When ZnSiO3 [R3m] is calculated with MACE-MPA-0+D3(BJ) (machine-learned potential), the modulus of rigidity (Hill average) is 38.42 GPa, the E_Hill is 98.62 GPa, the c11 is 214.0 GPa, the c12 is 129.3 GPa, the c13 is 25.68 GPa and the c33 is 65.41 GPa.
We ran PBEsol on Li2CuSb [F-43m] (-1% biaxial strain in the (001) plane) and found that its total energy per atom referenced to zero strain is 0.839 meV per atom and its average in-plane normal stress (+ tensile, − compressive) is -0.760 GPa.
When ZrNb3 [Cmmm] is calculated with PBEsol+SOC, the density of states N(E) averaged over approximately EF ± 0.2 eV is 1.591 states/eV per atom and the Fermi-surface average of vF is 3.564 10⁵ m/s.
We ran Stillinger-Weber (force field) on HgCd3S2Se2 [P3m1] (+2% biaxial strain in the (0001) plane) and found that its average volume per atom is 27.0 Å³ per atom.
We ran PBEsol on IrCuF8 [Imm2] (-2.25% uniaxial strain along [100], other dimensions held) (remark: doubtful: the gap is so narrow that the bands may be crossed or inverted) and found that its calculated electronic band gap is 0.08 eV.
We ran PET-OMat-S (machine-learned potential) on Ru4N [Pm-3m] and found that its min. optical phonon freq. at Γ (imag. as negative) is -174.8 cm-1.
Experimentally, unstrained AgCl (Fm-3m) has a highest zone-centre phonon of 105 cm⁻¹ (290 K, far-infrared reflection). When rock-salt AgCl (uniaxial strain ∥ [110]: -0.75%) is calculated with PBEsol (remark: without LO-TO splitting), the highest optical phonon frequency at Γ is 121 cm-1.
We ran PET-MAD-S 1.6 (machine-learned potential) on Pb2SSe [P2/m] and found that its modulus of rigidity (Hill average) is 24.90 GPa, its E_Hill is 64.38 GPa, its VRH Poisson's ratio is 0.293, its isotropic aggregate VP is 3.311 km s⁻¹, its polycrystalline transverse sound velocity is 1.792 km s⁻¹ and its Debye temperature (elastic) is 195.8 K.
We ran PBEsol on Ba2NiWO6 [Fm-3m] (+6.75% shear deformation between [110] and [001]) and found that its magnetic moment is 0.20 μB/atom.
When PbSnCl4 [R-3m] (-3.6% equibiaxial strain in (11-20)) is calculated with LDA, the calculated minimum vertical band gap is 2.859 eV.
We ran PBE on MnFe3 [P4/mmm] and found that its average volume per atom is 11.4 Å³ per atom.
We ran PBEsol on Be2Cd4SeTe5 [Pmm2] and found that its hole effective mass (harmonic mean over directions) is 0.216 m_e, its modulus of rigidity (Hill average) is 18.91 GPa, its E_Hill is 50.21 GPa, its VRH Poisson's ratio is 0.328 and its isotropic aggregate VP is 3.604 km s⁻¹.
We ran PBE on CsCl-type RbI [Pm-3m] (-2% biaxial strain in the (001) plane) and found that its total energy per atom referenced to zero strain is 3.446 meV per atom and its average in-plane normal stress (+ tensile, − compressive) is -0.642 GPa.
When SrCaHf2O6 [Cmmm] is calculated with MACE-MPA-0+D3(BJ) (machine-learned potential), the E_form is -3.61 eV/atom.
We ran PW91 on LiBiCr4O8 [Imm2] and found that its magnetic moment is 0.00 μB/atom.
We ran rVV10 on Pt2S2SeTe [P3m1] and found that its density is 8.384 g/cm3, its avg. NN distance rNN is 2.589 Å, its lattice parameter a is 3.648 Å, its c lattice constant is 22.71 Å and its Pt-site bond length averaged over the 6 nearest neighbours is 2.597 Å.